DFT results

Ga4Pb (I4/m, no. 87) / r2SCAN meta-GGA (remark: doubtful) / DOS near EF (about ±0.2 eV) 0.387 states/eV per atom
ordered HgS0.25Se0.5Te0.25 (P-4m2, no. 115) / PBEsol+U+SOC / volume per atom 28.9 Å3/atom
Ti3TaGa2C2 (P3m1, no. 156) / DFT-LDA / ΔEf -0.80 eV per atom
CsRbLi4Cl6 (C2/m, no. 12) / HSE06 hybrid DFT (remark: doubtful: it includes the strain energy of another functional's geometry) / ΔEf -1.99 eV per atom
SrIrZnGa (R3m, no. 160) / GGA-PBEsol (remark: doubtful) / free-carrier plasma energy in the c direction 1.988 eV / (ρλ)_c 43.31 10⁻¹⁶ Ω m²
K2YO6I (Fm-3m, no. 225), +3% (001) biaxial strain / MACE-MPA-0 (machine-learned potential) (remark: without LO-TO splitting) / highest phonon wavenumber at q = 0 (without LO–TO splitting) 676 cm^-1
LaPtSn (P-6m2, no. 187), -2.4% (11-20) biaxial strain / r2SCAN+rVV10 / volume per atom 24.2 Å3/atom [experiment: unstrained LaPtSn (Pnma): volume = 23.63 Å³/atom (diffraction)]
dicobalt nitride (Pnnm, no. 58), applied [010]–[100] shear of +3.6% / HSE06 hybrid DFT (remark: without LO-TO splitting) / highest phonon wavenumber at q = 0 (without LO–TO splitting) 679 cm^-1
yttrium orthoniobate (P2/c, no. 13), uniaxial [100] strain of -1.2% / CHGNet 0.3.0 (machine-learned potential) / strain-induced change in total energy 1.090 meV/atom / stress along the uniaxial loading direction (positive for tension) -2.263 GPa
Cd2HgSe3 (Cc, no. 9), -0.75% (001) biaxial strain / HSEsol / computed band gap Eg 0.87 eV
AgCuZnGeTe4 (I-4, no. 82), -0.75% (001) biaxial strain / GGA-PBEsol / volume per atom 28.0 Å3/atom
Y2CuAgC (P4/mmm) / HISS / DOS near EF (about ±0.2 eV) 0.550 states/eV per atom / G_VRH 40.43 GPa / modulus of elasticity (Hill average) 106.0 GPa / elastic constant C11 194.7 GPa / elastic constant C12 40.87 GPa / elastic constant C13 46.45 GPa